Computed values

[HSE06+D3] PH4Br in P4/nmm, sheet, 1 layer: theoretical minimum direct energy gap = 5.542 eV
[GW (G0W0 from PBE)] Al4InAs2Sb3(010) in Cm, 4.3 Å thick film: theoretical minimum direct energy gap = 2.824 eV
[HISS] Zr3N4 (zirconium(IV) nitride) in R-3m: theoretical minimum direct energy gap = 2.644 eV [expt.: Zr3N4 (cubic Th3P4 type, I-43d): band gap = 1.6 eV (direct; spectroscopy combined with theory, soft X-ray spectroscopy)]
[HSE03] rock-salt zinc oxide(110) in Fm-3m, 7.6 Å thick film: theoretical minimum direct energy gap = 1.023 eV [expt.: bulk ZnO (P63mc): band gap = 3.2 eV (300 K)]
[HSEsol] Al2SrTe4, (100) thin film, approximately 12 Å thick, indexed in the ordered unit cell, with S on the outermost Te sites: theoretical minimum direct energy gap = 2.757 eV
[DFT (r2SCAN)] BiNbO4 (bismuth niobate) in Cmc21, (110) face, 7.6 Å thick film: theoretical minimum direct energy gap = 3.143 eV [expt.: bulk BiNbO4 (P-1): band gap = 3.36 eV (powder, diffuse reflectance)]
[GW (G0W0 from PBEsol)] GaTlO2 in Ima2: theoretical minimum direct energy gap = 3.512 eV
[hybrid DFT (HSE06)] BiLi2CsBr6(11-20) in R-3, 10.4 Å thick film: theoretical minimum direct energy gap = 3.845 eV
[N12-SX] Sn2CdS3 in Imm2, 2D sheet, 2 ML: theoretical minimum direct energy gap = 1.496 eV
[hybrid DFT (HSE06)] TaYN2O(110) in Pnma, 9.2 Å thick film: theoretical minimum direct energy gap = 3.063 eV [expt.: bulk TaYN2O (alloy, Pnma): band gap = 2.1 eV (diffuse reflectance)]
[HSE12s] TiNaK2OF5(100) in I4mm, 8.8 Å thick film: theoretical minimum direct energy gap = 6.288 eV
[evGW0@r2SCAN] AlB3N2P2 in Cm: theoretical minimum direct energy gap = 3.204 eV, median ħω of optical transitions = 7.442 eV
[hybrid DFT (HSE06)] Tl2Se5(010) in C2/m, 12.3 Å thick film: theoretical minimum direct energy gap = 1.135 eV
[HISS] K2LiScCl6 in I4/m, (100) surface, 3.4 Å film: theoretical minimum direct energy gap = 4.428 eV
[HLE17] CdCs2AsH(100) in P21/m, 21.7 Å thick film: theoretical minimum direct energy gap = 1.655 eV
[hybrid DFT (HSE06)] Cd2P3I in C2/c: theoretical minimum direct energy gap = 2.316 eV [expt.: Cd2P3I (Cc): band gap = 1.83 eV]